PET-OMat-S (machine-learned potential) gives PbZnSeTe in R3m, no. 160 a mean atomic volume of 29.3 Å3/atom.

PET-OMat-S (machine-learned potential) gives In4GaPAs4 in R3m, no. 160 (-1.2% uniaxial strain parallel to [0001]) a mean atomic volume of 27.7 Å3/atom.

SevenNet-0 (machine-learned potential) gives Zn2Bi in P6/mmm, no. 191 a mean atomic volume of 22.4 Å3/atom.

MEAM (force field) predicts that AlN in Fm-3m, no. 225 (-1.6% isotropic strain within the (111) plane) has a mean atomic volume of 8.3 Å3/atom. When unstrained AlN (P63mc) is measured, the volume is 10.43 Å³/atom (diffraction).

GGA-PBE gives Al4C2Ge in R3m, no. 160 (under 9 GPa) a mean atomic volume of 13.4 Å3/atom.

r²SCAN gives NbVMoO8 in Cm a mean atomic volume of 13.4 Å3/atom.

GGA-PBEsol gives SiC3 in P-4m2, no. 115 a mean atomic volume of 8.0 Å3/atom.

r²SCAN gives SiO2 in I4/mmm, no. 139 (-1% uniaxial strain parallel to [100]) a mean atomic volume of 17.4 Å3/atom. In the lab, unstrained SiO2 (P3221) shows a volume of 12.57 Å³/atom (diffraction).

PET-MAD-S 1.6 (machine-learned potential) predicts that PbC in P-6m2, no. 187 has a mean atomic volume of 17.0 Å3/atom.

PBE+U predicts that Ca3Gd2Co17Ge8 in Amm2, no. 38 has a mean atomic volume of 15.2 Å3/atom.

r2SCAN+D3(BJ) gives NbMo3S8 in Pmm2, no. 25 (-1.2% isotropic strain within the (010) plane) a mean atomic volume of 17.8 Å3/atom.

rSCAN predicts that CdZnO2 in P3m1, no. 156 has a mean atomic volume of 14.0 Å3/atom.